Calculated properties

[r²SCAN] CeCo3Al6 [Cmcm]: calculated band gap = 0.00 eV
[r²SCAN] Sr2CoH5 [I4mm]: magnetic moment = 0.00 μB per atom
[PBE0] KTaF6 [R-3]: magnetic moment = 0.00 μB per atom
[GGA-PBE] Sr2CrO3 [Immm]: largest atomic moment = 2.56 μB, magnetisation = 0.00 T, lead of parallel spins over the best other order = -152 meV per magnetic atom
[r²SCAN+rVV10 with independent particles and HSE06's gap, at 589 nm] Lu3H2O3F [P4_2mc], gap: HSE06, wavelength: 589, thickness: 500: refractive index at 589 nm, if that lies below the direct gap = 2.03, birefringence at 589 nm, if that lies below the direct gap = 0.013
[GGA-PBE] CsZr2F9 [P321]: magnetic moment = 0.00 μB per atom
[r²SCAN] ZnCoMnO3 [Cc] (remark: the magnetic order is undecided): largest atomic moment = 3.89 μB, magnetisation = 0.32 T, size of the spin polarisation at Fermi level = 99 %, lead of parallel spins over the best other order = -129 meV per magnetic atom
[GGA-PBE] Pa2Au [R-3m]: magnetic moment = 0.00 μB per atom
[r²SCAN] Li2MnOSe [Imma]: magnetic moment = 0.00 μB per atom
[r²SCAN] TiAuAl [F-43m]: volume = 18.6 Å³ per atom
[GGA-PBE] NiAsSe [P213]: bulk modulus = 102 GPa
[r²SCAN] RbK3Br4 [Pm-3m]: volume = 37.6 Å³ per atom
[HSE] SrAlSiH [P3m1]: calculated least direct gap = 1.73 eV
[r²SCAN] ZrCu3Be2 [P6/mmm]: volume = 12.3 Å³ per atom
[GGA-PBE] Fe12As5 [R32]: density = 8.18 g/cm³, energy above competing phases = 67 meV/atom, cohesive energy = 4.40 eV/atom, states at Fermi level = 0.67 per eV per atom
[r²SCANh] Ca2TiO4 [P2_1/c]: calculated band gap = 5.72 eV
[r²SCAN+rVV10] SbO2F [Pnnm]: calculated least direct gap = 2.36 eV
[r²SCAN] EuSiF6 [R-3m]: volume = 11.7 Å³ per atom
[r²SCAN+rVV10] KBaAu3Sb2 [R-3m], spin-unpolarized: density = 7.85 g/cm³, cohesive energy = 3.49 eV/atom, states at Fermi level = 0.03 per eV per atom
[GGA-PBE] B1 strontium telluride: calculated band gap = 1.78 eV; vs lab value: smallest direct gap = 3.6 eV (optical spectroscopy)
[r²SCAN] NaCoN [Cmcm]: formation energy = 0.12 eV per atom
[r²SCAN+D4] Au6SeS3 [Cm]: volume = 23.1 Å³ per atom
[r²SCAN] RbBaPaZrO6 [P4/nmm]: formation energy = -3.43 eV per atom
[r²SCAN] KCdAlAs2 [I-4m2]: formation energy = -0.49 eV per atom